First-principles data

manganese(II) bromide (MnBr2), freestanding sheet, in the MnCl2 lattice | r²SCAN | net magnetization: 1.67 μB/atom
CaMnSO2 [P4/mmm] | GGA-PBE | net magnetization: 0.00 μB/atom
tetragonal ordered Mg0.25Zn0.75O [I-42m], +1.5% isotropic strain within the (001) plane | GGA-PBE | average volume per atom: 12.4 Å3/atom
orthorhombic YGaSe2H2 [Pmm2] | GGA-PBEsol | computed energy gap: 0.00 eV
rhombohedral aluminum carbide [R-3m], +1.5% isotropic strain within the (0001) plane | CHGNet 0.3.0 (machine-learned potential) | average volume per atom: 11.9 Å3/atom [experiment: unstrained Al4C3 (R-3m): volume 11.42 Å³/atom (diffraction)]
beta-tin Si [I41/amd] | GGA-PBEsol | average volume per atom: 15.0 Å3/atom [experiment: Si (Fd-3m): volume 20.02 Å³/atom (300 K, diffraction)]
rhombohedral Cd2GeSiO6 [R3], +1.6% axial strain in the [0001] direction | r²SCAN | static dielectric constant ε_0: 12.6
rhombohedral VCr3Si4 [R3], +2.4% isotropic strain within the (0001) plane | PW91 | average volume per atom: 12.9 Å3/atom
orthorhombic W2MoO9 [Cmmm], +4.5% isotropic strain within the (001) plane | GGA-PBEsol | strain energy: 78.00 meV atom⁻¹ | half-trace of the in-plane stress tensor (compression negative): 17.23 GPa
cubic LiRh2Sn [Fm-3m] | SevenNet-l3i5 (machine-learned potential) | ΔH_f: -0.58 eV/atom
B4 magnesium selenide | r²SCAN (remark: without LO-TO splitting) | highest-frequency Γ mode without LO–TO splitting: 295 cm⁻¹
trigonal MnMoPAs [P3m1] | r2SCAN+rVV10 (remark: not the ground state; doubtful: it includes the strain energy of another functional's geometry) | ΔH_f: -0.42 eV/atom
monoclinic NaMnF4 [P21/c], spin-polarized, FM | GGA-PBE | ΔH_f: -2.58 eV/atom
tetragonal Li2InFeO4 [I-4m2], sheared by +2.4% between the [100] and [001] axes | SevenNet-0 (machine-learned potential) | strain energy: 1.221 meV atom⁻¹ | σ_shear: 1.571 GPa
trigonal TiGeSi2O8 [P3m1], in the SnGeSi2O8 lattice | r²SCAN | computed energy gap: 4.67 eV
orthorhombic Ti2TaCo6Al3 [Pmm2] | EAM (force field) | average volume per atom: 13.9 Å3/atom